Computed values

## Ti3O2 (R-3c), (10-11) surface, 6.3 Å film
GGA-PBE results
computed band gap: 0.0 eV

## alpha-Mg3Bi2
PBE+D3(BJ) results
computed band gap: 0.0 eV
expt.: Mg3Bi2 (amorphous): optical gap = 0.42 eV (film, annealed at 200 K, 40.4 at.% Bi, optical absorption)

## Sn2STe (Cm), (010) surface, 4.3 Å film
HSE06@PBE results
computed band gap: 1.6 eV

## Ge1 N2 O1 Si1 (No. 9), (010) facet, 5.7 Å thick film
HSE06@PBE results
computed band gap: 3.3 eV

## beta-AlGaO3
HSE06@PBE results
computed band gap: 4.8 eV
expt.: AlGaO3 (alloy, R-3c): band gap = 6.45 eV (film, XPS energy-loss onset)

## γ-InSe (No. 160)
GW (G0W0 from PBE) results
computed band gap: 0.8 eV
expt.: band gap = 1.26 eV (300 K, Photoluminescence)

## chalcopyrite CuGaSe2
rVV10 results
computed band gap: 0.0 eV
expt.: band gap = 1.65 eV (chalcopyrite, 298 K)

## O1 Rb1 Tl1 (No. 129)
PBE+D3 results
computed band gap: 0.7 eV

## Ag2 Cr3 S2 Se4 Te1 (No. 143)
HSE results
computed band gap: 0.0 eV

## Al2 Hf2 Ni1 Ti3 Zr1 (No. 6)
SCAN results
computed band gap: 0.0 eV

## As2 Bi3 Ga1 In4 (No. 119), (100) facet, 6.9 Å thick film
r²SCAN results
computed band gap: 0.0 eV

## Ru1 Si1 Ti1 (No. 62), (001) facet, 14.5 Å thick film
GGA-PBE results
computed band gap: 0.0 eV

## GaAlNAs (P3m1), (11-20) surface, 7.1 Å film
GGA-PBEsol results
computed band gap: 0.5 eV

## CaF2 (Fm-3m), (111) surface, 18.8 Å film
GGA-PBEsol results
computed band gap: 6.9 eV
expt.: bulk CaF2 (Fm-3m): band gap = 12.0 eV (approximate value)

## ordered MoS1.5Te0.5 (No. 8), two-dimensional crystal, 1 ML
HSE06@PBE results
computed band gap: 2.0 eV

## cubic GeTe (Fm-3m)
GGA-PBE results
computed band gap: 0.2 eV
expt.: GeTe (distorted rock salt, R3m): band gap = 0.6 eV

## I-Cu2WS4, two-dimensional crystal, 2-layer
rev-vdW-DF2 results
computed band gap: 1.5 eV
expt.: Cu2WS4 (I-42m): optical gap = 2.1 eV (roughly, at an unstated temperature, by diffuse reflectance, on a powder)

## wurtzite MgO (P63mc), (10-10) surface, 11.4 Å film
HSE results
computed band gap: 4.4 eV
expt.: bulk MgO (Fm-3m): band gap = 7.67 eV (ground-state structure, not zinc-blende; at Γ)

## ordered Ga1.5Al0.5O3 (No. 8)
r²SCAN results
computed band gap: 3.5 eV
expt.: Ga1.5Al0.5O3 (alloy, monoclinic beta, C2/m): band gap = 5.15 eV (film, XPS energy loss onset)

## rock-salt LiF
GW (G0W0 from PBEsol) results
computed band gap: 13.6 eV
expt.: band gap = 13.6 eV (direct)

## ordered Cd0.5Zn0.5S0.5Se0.5 (No. 160), (11-20) facet, 8.1 Å thick film
PBE0@PBE results
computed band gap: 3.5 eV
expt.: Cd0.5Zn0.5S0.5Se0.5 (wurtzite, P63mc): band gap = 2.45 eV (film, 300 K, optical transmission)

## ordered Cs0.5Rb0.5GaS2 (No. 5)
r2SCAN0 results
computed band gap: 5.2 eV

## Ga1 Se1 Te1 Tl1 (No. 160), two-dimensional crystal, 2-layer
r2SCAN+D3(BJ) results
computed band gap: 0.5 eV

## ordered Ga0.5Al0.5N (No. 156)
revPBE results
computed band gap: 3.1 eV

## antifluorite Mg2Ge (No. 225), (111) facet, 11.0 Å thick film
GGA-PBEsol results
computed band gap: 0.5 eV
expt.: bulk Mg2Ge (Fm-3m): band gap = 0.57 eV

## HfZrS6, sheet
HSE03 results
computed band gap: 1.7 eV

## GaAl4As5 (R3m)
GGA-PBE results
computed band gap: 1.1 eV

## Al3GaN4 (Pm)
HSE03 results
computed band gap: 4.5 eV
expt.: Al0.75Ga0.25N (alloy, wurtzite, P63mc): band gap = 5.25 eV (film, 300 K, deep-UV photoluminescence)

## WGeSi (I4mm), (100) surface, 4.9 Å film
GGA-PBE results
computed band gap: 0.0 eV

## tetragonal ZrO2
PBE0@PBE results
computed band gap: 6.8 eV
expt.: band gap = 5.8 eV (tetragonal)

## S1 Sn1 (No. 62)
r²SCAN results
computed band gap: 0.7 eV
expt.: band gap = 1.15 eV (orthorhombic layered, 80 K, optical absorption)

## orthorhombic SnSe (No. 62), two-dimensional crystal, 2-layer
HSE results
remark: doubtful
computed band gap: 1.3 eV
expt.: SnSe (alpha phase, Pnma): band gap = 1.4 eV (few layers, film, 6 layers, 4.2 K, scanning tunneling spectroscopy)